* La2AsI2 (No. 164): r²SCAN+rVV10 net magnetic moment 0.00 μB per atom
* Li2TiO3 (No. 36): r²SCAN, for one domain at 0 K size of the longitudinal piezoelectric coefficient d along c 15.5 pC/N
* LaTeCl (No. 62): r2SCAN electronic permittivity 7.40
* SnS (No. 62): r²SCAN with independent particles and G0W0's gap, at long wavelengths long-wave birefringence by independent particles 0.314, long-wave refractive index by independent particles 3.77 [measured: SnS (Pnma): refractive index = 3.6 (single crystal, doped, infrared reflectivity)]
* SrMg6P2 (No. 123): r2SCAN density 2.43 g/cm³, cohesive energy 2.53 eV/atom, states at Fermi level 0.328 per eV per atom
* PbGe2S3 (No. 14): r²SCAN+rVV10 density 5.39 g/cm³, energy above competing phases 37 meV/atom, cohesive energy 3.83 eV/atom
* SrSn2As2 (No. 166): r²SCAN with spin-orbit coupling inversion energy by r2SCAN (negative if inverted) -0.05 eV
* RbHfF5 (No. 64): r²SCAN, of the electrons alone, at long wavelengths refractive index 1.513, birefringence 0.018
* NbNS (No. 59): r²SCAN+rVV10 lowest optical vibration at Γ -25 cm⁻¹, highest vibration at Γ, with the longitudinal shift 729 cm⁻¹
* n = 2 Ruddlesden–Popper Sr3Ti2O7: r2SCAN density 5.04 g/cm³, energy above competing phases -2 meV/atom, cohesive energy 6.28 eV/atom
* Ruddlesden–Popper Cs3Cd2Cl7: r²SCAN+rVV10 formation energy -1.95 eV per atom
* LiMg3CoO5 (No. 160): r²SCAN+rVV10 density 4.07 g/cm³, cohesive energy 5.04 eV/atom